Calculated properties

TaW₂Co₂NiB₃ (P2₁/c, no. 14) was studied in DFT-r2SCAN, where its density equals 13.54 g/cm³, its energy above competing phases equals 11 meV/atom, its cohesive energy equals 6.74 eV/atom and its states at Fermi level equals 0.25 per eV per atom.
Within HSE06, as a correction to r²SCAN, the (0001) surface of K₃DySc₂O₆ (P6₃/mcm, no. 193) (remark: 4f levels left out) is found to have an ionisation energy by HSE06 at the most stable face of 1.56 eV and an electron affinity by HSE06 of -3.95 eV.
Within DFT-r2SCAN, NiPb2 (I4/mcm) is found to have a density of 12.14 g/cm³, an energy above competing phases of 144 meV/atom, a cohesive energy of 3.28 eV/atom and a states at Fermi level of 0.64 per eV per atom.
Within DFT-r2SCAN, Ba20Bi3Sc8O28 (P4/mmm) is found to have a density of 5.73 g/cm³, an energy above competing phases of 7 meV/atom, a cohesive energy of 5.70 eV/atom and a states at Fermi level of 0.06 per eV per atom.
alpha-VO(SO4) (P4/n) was studied in r²SCAN+U+rVV10, where its shear modulus equals 56 GPa and its Young's modulus equals 133 GPa.
Within DFT-r2SCAN, Cu₃AuZn₂ (C2/m, no. 12) is found to have a volume of 13.2 Å³ per atom.
TiTa₂CO₂ (Amm2, no. 38) was studied in DFT-r2SCAN, where its shear modulus equals 149 GPa and its Young's modulus equals 376 GPa.
SnGe25Si14 (P-4) was studied in DFT-r2SCAN, where its bulk modulus equals 79 GPa.
Cs2B3C13 (Pmm2) was studied in DFT-r2SCAN, where its formation energy equals -0.12 eV per atom.
The (210) surface of NaBaPd (Pnma) was studied in DFT-r2SCAN, where its work function equals 2.59 eV.
The (100) surface of PbVO₃ (P4mm, no. 99) was studied in r²SCAN+rVV10, where its surface energy equals 1.00 J/m².
K₂Hf₃Pd₉P₇ (P6̄, no. 174) was studied in DFT-r2SCAN, where its density equals 8.58 g/cm³, its energy above competing phases equals 19 meV/atom, its cohesive energy equals 4.66 eV/atom and its states at Fermi level equals 0.41 per eV per atom.
Ca3YCu3O6Cl2 (I4mm) was studied in r²SCAN+rVV10, where its volume equals 13.5 Å³ per atom.
The (0001) surface of Ru₃Ir (P6₃/mmc, no. 194) was studied in DFT-r2SCAN, where its work function equals 5.18 eV.
Within DFT-r2SCAN, BaPdIn₂ (Cmcm, no. 63) is found to have a bulk modulus of 45 GPa.
Within r²SCAN+rVV10, MgGeTeO₆ (P4₂nm, no. 102) is found to have a mean electron effective mass of 0.34 electron masses.
The (001) surface of Sc3ReC4 (Immm) was studied in DFT-r2SCAN, where its surface energy equals 1.88 J/m².
LiFe₂Ir₄Ga (P4/mmm, no. 123) was studied in DFT-r2SCAN, where its largest atomic moment equals 3.45 μB, its magnetisation equals 0.96 T, its size of the spin polarisation at Fermi level equals 48 % and its lead of parallel spins over the best other order equals 12 meV per magnetic atom.
The (011) surface of NaPd3Si2 (Imma) was studied in DFT-r2SCAN, where its work function equals 3.28 eV.
Within DFT-PBEsol, the (310) surface of Ba₂Cu₂Ga (Immm, no. 71) is found to have a surface energy of 0.57 J/m².
Within DFT-r2SCAN, the (001) surface of NdTaO4 (I41/a) is found to have a surface energy of 0.96 J/m².
Within DFT-HSE06, Ca₂AuBi (P2₁/m, no. 11) is found to have a calculated band gap of 0.76 eV.
Within DFT-r2SCAN, Pt₂CuSn₄ (R3̄m, no. 166) is found to have a net magnetic moment of 0.00 μB per atom.
magnesium fluoride (P2/m, no. 10) was studied in r²SCAN+rVV10, where its formation energy equals -3.77 eV per atom. Experiment gives MgF2 (P42/mnm) a formation enthalpy of -1124 kJ/mol (quoted CODATA key value).
PaVO₅ (Pbcm, no. 57) was studied in DFT-PBEsol, where its volume equals 13.3 Å³ per atom.
Within DFT-r2SCAN, the (001) surface of NbPd3Te (Pmmm) is found to have an adsorption energy of whole H2S in r2SCAN of -0.11 eV.
USc₆C₆ (R3̄, no. 148) was studied in DFT-r2SCAN, where its volume equals 13.8 Å³ per atom.
Within DFT-r2SCAN, Rb2Ba2Ca3H12 (R-3) is found to have a formation energy of -0.53 eV per atom.
Within RPBE, the (1-10) surface of RhV4S8 (P-1) is found to have an adsorption energy of H by RPBE of -0.02 eV.
Within DFT-HSE06, BiGaTeO6 (P312) is found to have a calculated band gap of 3.67 eV. As measured, it has a band gap of 3.49 eV (298 K, UV-vis diffuse reflectance).
Ta₃Ru₈Al₃Sn₂ (Pm3̄m, no. 221) was studied in DFT-r2SCAN, where its calculated band gap equals 0.00 eV.
Within DFT-r2SCAN, the (0001) surface of Sn2Te2Se (R-3m) is found to have a work function of 4.90 eV.